## disilver dimolybdate (P-1)
HSE06 hybrid DFT results
calculated lowest direct bandgap: 3.11 eV
calculated SOC-corrected band gap: 3.03 eV
lab value: smallest direct gap = 2.71 eV (diffuse reflectance), band gap = 2.63 eV (diffuse reflectance)

## Cu8Au(BC4N4)7(CN)4 (P-42m)
r2SCAN meta-GGA results
bulk elastic modulus: 57 GPa

## 6H-carborundum, Cr$_{\mathrm{Si}}$ center
the study of a defect (r2SCAN, along one configuration coordinate) results
full width at half height of the defect luminescence band at 300 K: 0.45 eV
Huang-Rhys factor of the defect: 3.9

## Mn$_{4}$Al$_{11}$ (P-1)
r2SCAN meta-GGA results
formation energy per atom: -0.22 eV per atom
lab value: formation enthalpy = -318.1 kJ/mol